DFT results

1. rock-salt NaCl (space group Fm-3m), at 4 GPa: r²SCAN melting temperature Tm 1612 K [lab value: NaCl (NaCl type, Fm-3m) at ambient pressure: melting point 1074 K]
2. rock salt lithium chloride: r²SCAN melting temperature Tm 835.7 K [lab value: melting point 605 °C, or 878 K (NaCl structure)]
3. CsCl-type caesium bromide, under an applied pressure of 6 GPa: r²SCAN melting temperature Tm 2264 K [lab value: CsBr (Pm-3m) at ambient pressure: melting point 636 °C (approximate)]
4. rock salt sodium fluoride (space group Fm-3m), under an applied pressure of 3 GPa: r²SCAN melting temperature Tm 1594 K [lab value: NaF (Fm-3m) at ambient pressure: melting point 1269 K (CRC Handbook value)]
5. rock salt lead monosulfide, under an applied pressure of 2 GPa: PBEsol melting temperature Tm 1487 K [lab value: PbS (Fm-3m) at ambient pressure: melting point 1127 °C (congruent, liquidus maximum, slightly Pb-rich)]
6. rock salt rubidium bromide (space group Fm-3m), under an applied pressure of 2 GPa: r²SCAN melting temperature Tm 1080 K [lab value: RbBr (B1, Fm-3m) at ambient pressure: melting point 953 K]
7. antifluorite Mg2Sn (space group Fm-3m): r²SCAN melting temperature Tm 1138 K [lab value: melting point 1051 K]
8. rock salt sodium iodide, under an applied pressure of 1 GPa: r²SCAN melting temperature Tm 1132 K [lab value: NaI (Fm-3m) at ambient pressure: melting point 935 K]
9. rock-salt LiBr (space group Fm-3m): r²SCAN melting temperature Tm 693.0 K [lab value: melting point 825 K (cubic)]
10. sellaite (magnesium difluoride), under an applied pressure of 2.5 GPa: r²SCAN melting temperature Tm 1673 K [lab value: MgF2 (P42/mnm) at ambient pressure: melting point 1253 °C]